DFT results

compound & symmetry & case & method & remark & result & observed \\
\hline
NaIrS2 & P-3m1 & - & PBEsol on HSE06 bands+SOC & - & orientation-averaged electron mobility at 300 K 146.4 cm2/V·s; basal-plane electron mobility at 300 K 174.5 cm2/V·s; 300 K electron mobility along the crystallographic c-axis 90.19 cm2/V·s; μ_p at 300 K (isotropic average) 29.94 cm2/V·s; 300 K ab-plane hole mobility μ_h 34.95 cm2/V·s; hole mobility along the c axis at 300 K 19.93 cm2/V·s & - \\
InBN2 & P-4m2 & +3% uniaxial strain along [001] & PBEsol on HSE06 bands+SOC & - & orientation-averaged electron mobility at 300 K 797.9 cm2/V·s; electron mobility parallel to the applied stress at 300 K 777.0 cm2/V·s; electron mobility μ_e at 300 K averaged over directions normal to the stress axis 808.3 cm2/V·s; μ_p at 300 K (isotropic average) 70.67 cm2/V·s; longitudinal hole mobility μ_h (along the stress, T = 300 K) 66.39 cm2/V·s; mean transverse hole mobility μ_h (⊥ loading axis, T = 300 K) 72.82 cm2/V·s & - \\
rhombohedral ordered Ga0.5Al0.5N & R3m & at 6 GPa & PBEsol on HSE06 bands+SOC & - & orientation-averaged electron mobility at 300 K 1247 cm2/V·s; basal-plane electron mobility at 300 K 1226 cm2/V·s; 300 K electron mobility along the crystallographic c-axis 1290 cm2/V·s; μ_p at 300 K (isotropic average) 66.40 cm2/V·s; 300 K ab-plane hole mobility μ_h 90.94 cm2/V·s & Ga0.5Al0.5N (alloy, P63mc): electron mobility 33.6 cm²/(V s) (film, doped, 1.4e+18 carriers per cm³, 295 K, Hall mobility, van der Pauw Hall effect), electron mobility 74 cm²/(V s) (film, 4.4e+18 carriers per cm³, n-type, Si-In co-doped); Ga0.5Al0.5N (alloy, wurtzite, P63mc): hole mobility 2.7 cm²/(V s) (film, 2.2e+17 carriers per cm³, p-type, Mg-doped, on AlN/sapphire template) \\
cubic ZrPdSn & F-43m & biaxially strained by +2% in the (111) plane & PBEsol on HSE06 bands+SOC & - & orientation-averaged electron mobility at 300 K 205.8 cm2/V·s; directionally averaged electron mobility in the plane of the applied strain at T = 300 K 212.9 cm2/V·s; μ_e at 300 K (⊥ strained plane) 191.4 cm2/V·s; μ_p at 300 K (isotropic average) 204.7 cm2/V·s; mean in-plane hole mobility at 300 K (plane of strain) 119.8 cm2/V·s; hole mobility perpendicular to the strained plane at 300 K 374.6 cm2/V·s & - \\
monoclinic HfSiC2 & Cm & - & PBEsol on HSE06 bands+SOC & doubtful & orientation-averaged electron mobility at 300 K 299.3 cm2/V·s; μ_p at 300 K (isotropic average) 31.74 cm2/V·s & - \\
cubic LiScC & F-43m & uniaxially strained by +1% along [111] & PBEsol on HSE06 bands+SOC & - & orientation-averaged electron mobility at 300 K 259.2 cm2/V·s; electron mobility parallel to the applied stress at 300 K 262.4 cm2/V·s; electron mobility μ_e at 300 K averaged over directions normal to the stress axis 257.6 cm2/V·s; μ_p at 300 K (isotropic average) 58.72 cm2/V·s; longitudinal hole mobility μ_h (along the stress, T = 300 K) 27.98 cm2/V·s; mean transverse hole mobility μ_h (⊥ loading axis, T = 300 K) 74.08 cm2/V·s & - \\
rhombohedral InGaZnO4 & R3m & biaxially strained by -2% in the (11-20) plane & PBEsol on HSE06 bands+SOC & - & orientation-averaged electron mobility at 300 K 318.4 cm2/V·s; directionally averaged electron mobility in the plane of the applied strain at T = 300 K 304.1 cm2/V·s; μ_e at 300 K (⊥ strained plane) 346.8 cm2/V·s & InGaZnO4 (amorphous): electron mobility 10 cm²/(V s) (Hall mobility, low-quality film (low laser fluence), annealed at 400 C) \\
rhombohedral LiSiNO & R3m & - & PBEsol on HSE06 bands+SOC & doubtful: the result may have an error that comes from the set-up or the analysis & orientation-averaged electron mobility at 300 K 160.2 cm2/V·s; basal-plane electron mobility at 300 K 187.1 cm2/V·s; 300 K electron mobility along the crystallographic c-axis 106.4 cm2/V·s & - \\
trigonal ordered In0.5Al0.5N & P3m1 & biaxially strained by -1% in the (11-20) plane & PBEsol on HSE06 bands+SOC & - & orientation-averaged electron mobility at 300 K 919.5 cm2/V·s; directionally averaged electron mobility in the plane of the applied strain at T = 300 K 908.3 cm2/V·s; μ_e at 300 K (⊥ strained plane) 941.8 cm2/V·s; μ_p at 300 K (isotropic average) 53.84 cm2/V·s; mean in-plane hole mobility at 300 K (plane of strain) 61.41 cm2/V·s; hole mobility perpendicular to the strained plane at 300 K 38.71 cm2/V·s & - \\
tetragonal KCdAs & P4/nmm & - & PBEsol on HSE06 bands+SOC & - & orientation-averaged electron mobility at 300 K 687.0 cm2/V·s; basal-plane electron mobility at 300 K 772.1 cm2/V·s; 300 K electron mobility along the crystallographic c-axis 516.9 cm2/V·s; μ_p at 300 K (isotropic average) 39.29 cm2/V·s; 300 K ab-plane hole mobility μ_h 58.31 cm2/V·s; hole mobility along the c axis at 300 K 1.245 cm2/V·s & - \\
rhombohedral CaZrN2 & R-3m & biaxially strained by +0.5% in the (0001) plane & PBEsol on HSE06 bands+SOC & - & orientation-averaged electron mobility at 300 K 294.5 cm2/V·s; directionally averaged electron mobility in the plane of the applied strain at T = 300 K 300.8 cm2/V·s; μ_e at 300 K (⊥ strained plane) 281.9 cm2/V·s; μ_p at 300 K (isotropic average) 151.7 cm2/V·s; mean in-plane hole mobility at 300 K (plane of strain) 181.7 cm2/V·s; hole mobility perpendicular to the strained plane at 300 K 91.71 cm2/V·s & - \\
monoclinic YScIn2N4 & P2/m & biaxially strained by +1.2% in the (001) plane & PBEsol on HSE06 bands+SOC & - & orientation-averaged electron mobility at 300 K 673.3 cm2/V·s; directionally averaged electron mobility in the plane of the applied strain at T = 300 K 678.1 cm2/V·s; μ_e at 300 K (⊥ strained plane) 663.5 cm2/V·s; μ_p at 300 K (isotropic average) 92.47 cm2/V·s; mean in-plane hole mobility at 300 K (plane of strain) 76.17 cm2/V·s; hole mobility perpendicular to the strained plane at 300 K 125.1 cm2/V·s & - \\
rhombohedral MgGeTe2 & R-3m & - & PBEsol on HSE06 bands+SOC & - & orientation-averaged electron mobility at 300 K 245.3 cm2/V·s; basal-plane electron mobility at 300 K 239.0 cm2/V·s; 300 K electron mobility along the crystallographic c-axis 257.8 cm2/V·s; μ_p at 300 K (isotropic average) 35.92 cm2/V·s; 300 K ab-plane hole mobility μ_h 35.12 cm2/V·s; hole mobility along the c axis at 300 K 37.51 cm2/V·s & - \\
tetragonal MgZn2O3 & I-4m2 & - & PBEsol on HSE06 bands+SOC & - & orientation-averaged electron mobility at 300 K 242.0 cm2/V·s; basal-plane electron mobility at 300 K 242.5 cm2/V·s; 300 K electron mobility along the crystallographic c-axis 241.1 cm2/V·s & - \\
cubic ordered Ga0.25Al0.75N & P-43m & biaxially strained by -1.5% in the (111) plane & PBEsol on HSE06 bands+SOC & - & orientation-averaged electron mobility at 300 K 463.4 cm2/V·s; directionally averaged electron mobility in the plane of the applied strain at T = 300 K 445.4 cm2/V·s; μ_e at 300 K (⊥ strained plane) 499.4 cm2/V·s; mean in-plane hole mobility at 300 K (plane of strain) 51.94 cm2/V·s & Ga0.25Al0.75N (alloy, P63mc): electron mobility 26 cm²/(V s) (film, doped, 5.6e+18 carriers per cm³, 295 K, Hall mobility, Hall effect) \\
α-AgAlO2 & - & biaxially strained by -0.5% in the (0001) plane & PBEsol on HSE06 bands+SOC & - & orientation-averaged electron mobility at 300 K 98.82 cm2/V·s; directionally averaged electron mobility in the plane of the applied strain at T = 300 K 58.43 cm2/V·s; μ_e at 300 K (⊥ strained plane) 179.6 cm2/V·s & - \\